At the sX-LDA level, KTlCdSnSe4 [I222] (on the lattice of KTlCdSnTe4) shows a calculated bandgap energy of 2.38 eV. At the r²SCAN level, NbWCu₂Rh₂ [Imm2] shows a calculated bandgap energy of 0.00 eV. According to HSE06, CrPt₉Ag₂ [P4/mmm] (NSP calculation) has a calculated bandgap energy of 0.00 eV. According to HSE06, Ca₈Te₃SeH₈ [C2/m] has a calculated bandgap energy of 2.06 eV. According to GGA-PBEsol, La₄Ni₈AgPtSb₆ [I-42m] has a calculated bandgap energy of 0.00 eV. At the MS-PBEl level, V3Mn4Ge [R-3m] (remark: doubtful) shows a calculated bandgap energy of 0.00 eV. According to HISS, Sc3Ag2 [I4/mmm] has a calculated bandgap energy of 0.00 eV. Experiment gives CdZn3O4 (alloy, P63mc) a band gap of 2.46 eV (film, near-band-edge luminescence). At the HSE06@PBE level, CdZn3O4 [Cm] (on the lattice of MgZn3O4) shows a calculated bandgap energy of 2.11 eV. At the GGA-PBEsol level, Li₄CuBr₅ [R3m] shows a calculated bandgap energy of 1.60 eV. According to BEEF-vdW, Na₂CdSTe [P3m1] has a calculated bandgap energy of 1.32 eV. According to rSCAN, Ta₃Nb₂MoC₆ [P3m1] has a calculated bandgap energy of 0.00 eV. According to HSE06, ScPd2 [Fd-3m] has a calculated bandgap energy of 0.00 eV. According to HSE06, ScNaV2O7 [C2] (on the lattice of ScAgV2O7) has a calculated bandgap energy of 4.74 eV. At the HSE06 level, ordered Tl₂Se₂.₅Te₀.₅ [I4/m] (at 1.5 GPa) shows a calculated bandgap energy of 0.00 eV. At the HSE06 level, MgIrSn₂ [Cmcm] shows a calculated bandgap energy of 0.00 eV. At the HSE06+D3 level, RbTaI₆ [C2/m] shows a calculated bandgap energy of 1.56 eV. At the r²SCAN+rVV10 level, NbSnS₂Se₂ [C2/m] (+1.5% [010]/[001] shear strain) shows a calculated bandgap energy of 0.00 eV. At the GGA-PBEsol level, TiNb₂CoCu₆ [P4mm] shows a calculated bandgap energy of 0.00 eV. According to rVV10, C12H10Cl2HgN2O4 [P-1] (-4.5% biaxial strain in the (001) plane) has a calculated bandgap energy of 2.00 eV. At the r²SCAN0 level, BeZn₃TeS₃ [R3m] shows a calculated bandgap energy of 3.44 eV. According to HSE06, ordered Li₄Sn₀.₅Ge₀.₅O₄ [Amm2] (+4.5% [010]/[001] shear strain) has a calculated bandgap energy of 5.04 eV. At the sX-LDA level, CO₂ (carbon dioxide) [P4₂/mnm] (at 1.5 GPa) shows a calculated bandgap energy of 7.96 eV. According to GGA-PBEsol, Rb₂AgAuCl₅F [Fmm2] has a calculated bandgap energy of 0.32 eV. According to GW (G0W0@r²SCAN), C₁₄H₈Se₂ [P2₁/c] (-1% (100) biaxial strain) has a calculated bandgap energy of 4.10 eV. At the LAK level, Al₂SnS [I-42d] shows a calculated bandgap energy of 1.44 eV. According to r²SCAN, W₂Mo₂CrN₅ [P3m1] (ordered P3m1 structure with 4% unlike-atom pairs) has a calculated bandgap energy of 0.00 eV. According to WC, KLaIn₂Cl₆ [R3] has a calculated bandgap energy of 3.26 eV. According to GW (G0W0@r²SCAN), KBaP [F-43m] (+2.4% (110) biaxial strain, out-of-plane dimension fixed) has a calculated bandgap energy of 1.88 eV. At the HSE06 level, PtSi₂O₄ [P2₁/c] shows a calculated bandgap energy of 1.99 eV. At the optPBE-vdW level, SrMnIrAs₂ [F222] (-0.8% [001] uniaxial strain) shows a calculated bandgap energy of 0.00 eV. According to rVV10, HfTaMoS₆ [R3] has a calculated bandgap energy of 0.00 eV. According to rev-vdW-DF2, HfSn4S4Se6 [P3m1] (remark: doubtful: two programs disagree under rev-vdW-DF2) has a calculated bandgap energy of 0.42 eV.